DFT results

| Crystal | Space group | System | Functional | Remark | Result | measured |
|---|---|---|---|---|---|---|
| Y₂ScGaAlN₅ | Cm | - | PBE | doubtful: it includes the strain energy of another functional's geometry | formation energy per atom -1.34 eV/atom | - |
| Si₂GeO₆ | C222 | - | PBEsol+D3(BJ) | - | calculated energy gap 4.61 eV | - |
| SnGe₄STe₄ | Cm | Sb-for-Te substitution (site 4 of 4), site fraction 1/12 | PET-OMAD-S (machine-learned potential) | doubtful: it includes the strain energy of another functional's geometry | substitution energy 0.53 eV | - |
| Cd₃Hg₃S₅Se | P3m1 | Bi-for-S substitution (site 1 of 5), doped with 6.67% bismuth | PBEsol | doubtful: the moment doesn't fit the electron count, so bands are partly filled on this k-mesh | total spin magnetic moment of the cell 0.559 μB; largest on-site spin moment 0.119 μB | - |
| Al₃Ag(111) surface | Pm3̄m | t_film = 9.4 Å | RPBE+D3 | doubtful | average DOS within approximately ±0.2 eV of the Fermi level 0.360 states/eV per atom | - |
| TiPt₂S₂Se₄ | Cm | isolated sheet, 2 ML | GLLB-SC | - | m_e* 1.00 m_e | - |
| Fe | Fm-3m | (001) surface, 5.5 Å film | PBEsol | - | work function Φ 4.91 eV | Fe (Im-3m): work function = 4.67 eV ((001) face) |
| Al₂O₃(112̄0) surface | R3̄ | t_film = 4.8 Å | HSE06@PBE | - | calculated minimum direct energy gap 5.254 eV | bulk Al2O3 (R-3c): band gap = 8.8 eV |
| Mg₂SnSiN₄(100) surface | I4̄ | t_film = 9.5 Å | PBE | - | average nearest-neighbour interatomic distance 1.874 Å; geometric slab thickness excluding atomic radii 8.730 Å; shortest interatomic distance d_min 1.724 Å | - |
| luzonite-type InGa₃P₄ | - | - | GFN1-xTB (tight binding) | - | Voigt–Reuss–Hill shear modulus 35.16 GPa; E_Hill 90.77 GPa; energy of mixing ΔE_mix (reference states: InP and GaP, both in space group F4̄3m) -97.55 meV atom⁻¹; Poisson's ratio ν_H in the Hill approximation 0.291; estimated Vickers hardness (empirical correlation) 5.310 GPa; v_L (polycrystal) 5.446 km s⁻¹ | - |
| IrPtGeSi(010) surface | Pmc2₁ | t_film = 18.2 Å | PBE | - | average DOS within approximately ±0.2 eV of the Fermi level 0.187 states/eV per atom | - |
| SnPbTe₂ | R3̄m | Bi-for-Te substitution, site fraction 1/14 | PBEsol | - | calculated E_gap (HOMO-LUMO) 0.000 eV | - |
| Mg3ZnCd2Te6 | Cm | (010) surface, 6.8 Å film | PBEsol+D3 | doubtful: it includes the strain energy of another functional's geometry | surface energy γ 0.51 J m-2 | - |
| HgZnTe₂(112̄0) surface | R3m | t_film = 11.3 Å | Stillinger-Weber (force field) | - | surface energy γ 0.54 J m-2 | - |
| Sn₂SiGeO₈ | P1 | - | PBE | doubtful | harmonic average of the effective mass of holes over crystal directions 7.041 m_e | - |
| Cd₂STe(112̄0) surface | P3m1 | t_film = 4.3 Å | r²SCAN | - | CBM depth below vacuum 3.27 eV | - |